According to PBEsol, Lu2TiAlO6 (Fm-3m) has a V/N of 10.5 A^3/atom.

At the PBE level, PbTiSb2 (R3m) (ε_[0001] = -1.2%, uniaxial) shows a V/N of 36.5 A^3/atom.

At the PBE level, ordered Sn0.125Si0.375Ge0.5 (P-4m2) (ε_[001] = -0.8%, uniaxial) shows a V/N of 23.6 A^3/atom.

At the PBEsol level, ordered Sc0.5In0.5N (C2/m) (+3% equibiaxial strain in (001)) shows a V/N of 12.3 A^3/atom.

At the SevenNet-l3i5 (machine-learned potential) level, PdNiGe (P4/nmm) shows a V/N of 13.9 A^3/atom.

According to PET-OMAD-S (machine-learned potential), InAlAsSb (R3m) (-3.6% equibiaxial strain in (0001)) has a V/N of 27.2 A^3/atom.

According to PBE, Co4GeTi (P-6m2) has a V/N of 11.8 A^3/atom.

At the GFN1-xTB (tight binding) level, Ga5InAs6 (P3m1) shows a V/N of 24.2 A^3/atom.

According to GFN1-xTB (tight binding), W7Mo (P-4m2) (-2% uniaxial strain along [110]) has a V/N of 17.7 A^3/atom.

According to LDA, Mo2Ni (Fm-3m) (at 3 GPa) has a V/N of 14.8 A^3/atom.

According to PBE, Sn3N4 (tin nitride) (I-43d) has a V/N of 15.3 A^3/atom.

At the PBE level, CoTiO3 (R-3) (-1.5% biaxial strain in the (10-10) plane) shows a V/N of 10.2 A^3/atom. Experiment gives unstrained CoTiO3 (R-3) a volume of 10.27 Å³/atom (diffraction).

According to PBEsol, Li2SrTaNbO7 (I4mm) has a V/N of 11.7 A^3/atom.

According to PET-MAD-S 1.6+D3(BJ) (machine-learned potential), wurtzite boron nitride has a V/N of 5.8 A^3/atom. Experimentally, BN (F-43m) has a volume of 5.91 Å³/atom (diffraction).

According to MACE-MPA-0 (machine-learned potential), Sc2InGaS6 (P-6m2) has a V/N of 22.3 A^3/atom.

At the PBE level, CaCu2O2 (I41/amd) shows a V/N of 13.6 A^3/atom.